Within DFT-r2SCAN, Pt5BiSe3(10-2) (Pc) is found to have a surface energy per unit area of 0.64 J/m^2. AlZnMgBiTe2(11-20) (P3m1) was studied in r2SCAN+rVV10, where its VBM depth below vacuum equals 5.07 eV. Mg3P16Te3 (Pmn2_1) was studied in r2SCAN+rVV10, where its calculated bandgap energy equals 0.61 eV. Pt2ZnTe2 (R-3m) was studied in r2SCAN+D4, where its volume equals 20.5 Å³ per atom. Within DFT-HSE06, Hf(CN2)2 (Pbcn) is found to have a largest eigenvalue of the κl tensor at 300 K (HSE06 + BTE) of 2.95 W/(m K). Experimentally, InNaS2 (R-3m) has a volume of 20.76 Å³/atom (diffraction). InNaS2 (R-3m) was studied in DFT-HSE06, where its volume equals 21.0 Å³ per atom. Co3ZnS4 (I-42m) was studied in DFT-r2SCAN, where its volume equals 18.4 Å³ per atom. As measured, SO2 (phase not stated) has a density of 1.928 g/cm³ (82 K). SO2 (Aea2) was studied in r2SCAN+rVV10, where its mass density equals 2.09 g/cm^3, its signed distance to the hull of all other phases (positive above) equals -32 meV atom⁻¹ and its cohesion energy equals 3.99 eV per atom.